Simulation summary

Ga5Al3Se8 (space group P3m1), -1% biaxial strain in the (0001) plane by PBEsol+D3(BJ) => harmonic mean of the directional hole effective masses 0.360 mₑ
zinc blende aluminium nitride by GGA-PBEsol => bulk modulus B0 200 GPa [measured: AlN (wurtzite, P63mc): bulk modulus 208 GPa (powder, high-pressure XRD)]
ordered Sn₀.₅Si₀.₅O₂ (space group Cmmm) by PBE0@PBE => theoretical band gap Eg 4.4 eV
Sr₂SiCO₆ (space group R32) by PET-OMat-S (machine-learned potential) => atomic volume 16 A^3/atom